manganese monotelluride (R3̄m, rhombohedral) | PBEsol | mass per unit volume: 6.682 g cm⁻³ | mean nearest-neighbour distance: 2.831 Å | lattice parameter a: 3.986 Å | c lattice constant: 9.890 Å | average distance from the Te site to its 6 nearest neighbors: 2.831 Å [expt.: MnTe (hexagonal, P63/mmc): density 6 g/cm³ (298 K)]
Fe₂Ca₃O₅Br₂ (I4/mmm, tetragonal) | r²SCAN+D3(BJ) | net magnetization: 0.78 μB per atom
BaKAs (P6̄2m, hexagonal) | PBEsol | effective mass of electrons: 0.16 m_0
6H-ZnS (P63mc), -1% biaxial strain in the (10-10) plane | HSE06 | computed energy gap: 3.36 eV [expt.: unstrained ZnS (6H, P63mc): band gap 3.84 eV]
Ga₃InAs₃Sb (R3m, rhombohedral) | WC | DOS within ~0.2 eV of E_F: 0.077 states/eV per atom
BiSnIn₂Au (P3m1, trigonal), (0001) plane strained biaxially by -1.5% | r2SCAN | DOS within ~0.2 eV of E_F: 0.487 states/eV per atom | energy difference ΔE with respect to the unstrained lattice: 2.290 meV atom⁻¹ | half-trace of the in-plane stress tensor (compression negative): -0.869 GPa
NiMg₂O₃ (Immm, orthorhombic) | SevenNet-0 (machine-learned potential) | cell volume per atom: 9.5 Å³/atom
Pb₄SO₇ (R3, rhombohedral) | PBEsol | DOS within ~0.4 eV of E_F: 0.462 states/eV per atom
Sn₃Au₃AgIn₂ (P3m1, trigonal), constrained to the In₂CuAu₃Sn₃ lattice | vdW-DF-C09 | computed energy gap: 0.00 eV
AlAgGeS₄ (C2, monoclinic) | PBEsol | cell volume per atom: 22.0 Å³/atom
CdBeGe₂As₄ (I4̄, tetragonal) | HSE06 | computed E_g^dir: 1.111 eV
A15 Cr3Rh (Pm-3n), -1% biaxial strain in the (001) plane | HISS | DOS within ~0.2 eV of E_F: 0.711 states/eV per atom | energy difference ΔE with respect to the unstrained lattice: 4.700 meV atom⁻¹ | half-trace of the in-plane stress tensor (compression negative): -6.366 GPa
vanadium-gallium (P6₃/mmc, hexagonal), constrained to the V₃Sn lattice | PBEsol | net magnetization: 0.26 μB per atom
W₂VTaC₃ (R3m, rhombohedral) | PET-OMat-S (machine-learned potential) (remark: without LO-TO splitting) | highest-frequency Γ mode without LO–TO splitting: 690 cm^-1
Pd5In (C2/m) | PBEsol | cell volume per atom: 15.2 Å³/atom
CdMgTe₂ (P4̄m2, tetragonal) | WC | effective mass of electrons: 0.12 m_0
Si₄CSn₃ (R3m, rhombohedral) | SevenNet-0 (machine-learned potential) | cell volume per atom: 23.0 Å³/atom
C₁₆H₂₂Br₆F₂N₂Sn (P1̄, triclinic) | vdW-DF2 | cell volume per atom: 13.0 Å³/atom [expt.: volume 12.91 Å³/atom (296 K, diffraction)]
Al₂Mo (I4/mmm, tetragonal) | HSE06 | minimum optical phonon frequency ω_min at the Γ point (imaginary modes negative): 233.2 cm^-1
Mo₂ZrSiC₄ (P3m1, trigonal), (112̄0) plane strained biaxially by +0.5% | r2SCAN | lattice parameter a: 3.440 Å | c lattice constant: 10.19 Å | mass per unit volume: 5.740 g cm⁻³ | mean nearest-neighbour distance: 1.987 Å | minimum first-shell coordination distance d_min of Zr: 2.140 Å | longest Zr bond length in the first coordination shell: 2.369 Å
CoIrZr₂ (R3̄m, rhombohedral), constrained to the Ti₂IrCo lattice | OFR2 | net magnetization: 0.00 μB per atom
Ce₄Ba₃O₉ (R3, rhombohedral) | MACE-MPA-0 (machine-learned potential) | single-crystal elastic constant C44: 25.71 GPa | Poisson's ratio (Voigt–Reuss–Hill average): 0.314 | longitudinal acoustic velocity (polycrystalline average): 4.465 km/s | polycrystalline shear wave velocity: 2.325 km/s | elastic Debye temperature θ_D: 290.2 K
Ga₂Co₂Yb (I4/mmm, tetragonal) | r²SCAN+rVV10 | cell volume per atom: 15.6 Å³/atom
MnPtNi4 (C2/m) | r2SCAN | net magnetization: 1.11 μB per atom